How well do first-principles methods describe Tl2Te3 (Cc)?

### Volume
| source | value | notes |
|---|---|---|
| experiment | 32.91 Å³/atom | diffraction |
| r2SCAN0 | 37.18 Å³/atom | calculated |
| optB88-vdW | 36.05 Å³/atom | calculated |
| LDA | 31.92 Å³/atom | calculated |
| vdW-DF3-opt2 | 34.63 Å³/atom | calculated |
| HSE06 | 36.52 Å³/atom | calculated |
| HSEsol | 34.2 Å³/atom | calculated |
| MS2 | 34.08 Å³/atom | calculated |
| PBEsol | 33.37 Å³/atom | calculated |
| r2SCAN | 36.59 Å³/atom | calculated |
| revTPSS | 34.3 Å³/atom | calculated |
| PBE0 | 37.22 Å³/atom | calculated |
| vdW-DF2 | 42.06 Å³/atom | calculated |
| PBE | 37.2 Å³/atom | calculated |
| OFR2 | 34.37 Å³/atom | calculated |

### Density
| source | value | notes |
|---|---|---|
| experiment | 7.988 g/cm³ | monoclinic, X-ray density, X-ray diffraction |
| r2SCAN | 7.18 g/cm³ | calculated |
| r2SCAN+rVV10 | 7.53 g/cm³ | calculated |